Computed values

Task: estimate the PET-OMat-S (machine-learned potential) result for Sc5P4Se (I4/m).
Answer: average volume per atom 19 A^3/atom

Task: estimate the r2SCAN+rVV10 result for Nb6WPd (I4/mmm).
Answer: average volume per atom 17 A^3/atom

Q: What does rev-vdW-DF2 give for ordered Al0.5In0.5Se (Cm)?
A: The average volume per atom is 27 A^3/atom.

Task: estimate the DFT-HSE06 result for Zr4PtGa3 (P4/mmm).
Answer: average volume per atom 18 A^3/atom

Task: estimate the TPSSh result for FeSi2 (P42/mnm).
Answer: average volume per atom 14 A^3/atom
Measurements on FeSi2 (P4/mmm) find a volume of 12.88 Å³/atom (diffraction).

Q: What does DFT-HSE06 give for Pb4Mg2Ge2SeS7 (Fmm2)?
A: The average volume per atom is 23 A^3/atom.

Q: What does PET-OMAD-S (machine-learned potential) give for Sc8C2N2SeS3 (C2/m)?
A: The average volume per atom is 15 A^3/atom.

Q: What does DFT-r2SCAN give for Ti2CoPd (Cmmm)?
A: The average volume per atom is 14 A^3/atom.

Q: What does DFT-PBEsol give for ordered TaW0.5Mo0.5P2 (P-6m2)?
A: The average volume per atom is 15 A^3/atom.

Q: What does PET-OMAD-S (machine-learned potential) give for Ba8Au2P (C2/m)?
A: The average volume per atom is 47 A^3/atom.

Task: estimate the DFT-PBEsol result for In2B2As3Sb (Cm).
Answer: average volume per atom 21 A^3/atom

Q: What does DFT-PBEsol give for Sr6Pt2Au (P-31m)?
A: The average volume per atom is 37 A^3/atom.

Q: What does DFT-PBEsol give for Cs2SiH2F4 (C2/m)?
A: The average volume per atom is 17 A^3/atom.

Q: What does r2SCAN+rVV10 give for MgYAl4 (Immm)?
A: The average volume per atom is 20 A^3/atom.

Q: What does PET-OMat-S (machine-learned potential) give for La2Ni2Ga (Cmmm)?
A: The average volume per atom is 22 A^3/atom.

Q: What does DFT-PBEsol give for BaMg2PtAg (Fmm2)?
A: The average volume per atom is 24 A^3/atom.